First-principles data

NaSr2LaSe4 in P2/m, monoclinic / HISS / calculated minimum direct band gap: 2.582 eV
RbKSb2F8 in C2 / PET-MAD-S 1.6 (machine-learned potential) / ΔE_f: -2.72 eV atom⁻¹
BaPtGe3 in I4mm, tetragonal / optPBE-vdW / V/N: 22.5 Å³/atom; vs experiment: volume = 21.31 Å³/atom (293 K, diffraction)
Sc2InF7 in Cmmm, orthorhombic / SevenNet-0 (machine-learned potential) / compression modulus: 72 GPa
ordered K0.5Li0.5BeP in P-3m1, trigonal / PET-OMAD-S+D3(BJ) (machine-learned potential) / Hill-averaged shear modulus G_H: 47.55 GPa / polycrystalline Young's modulus (Hill): 111.2 GPa / single-crystal elastic constant C11: 190.8 GPa / single-crystal elastic constant C12: 41.49 GPa / single-crystal elastic constant C13: 13.98 GPa / single-crystal elastic constant C33: 63.42 GPa
CdHg5S2Te4 in P3m1 / Stillinger-Weber (force field) (remark: without LO-TO splitting) / top zone-centre optical mode: 320 cm^-1
TiNi2 in Cmcm, orthorhombic, +2% strain applied along the [010] axis / HISS / calculated band gap: 0.00 eV
ReB in Pnma / LDA (VWN) / density of states within about 0.2 eV of the Fermi energy: 0.501 states/eV per atom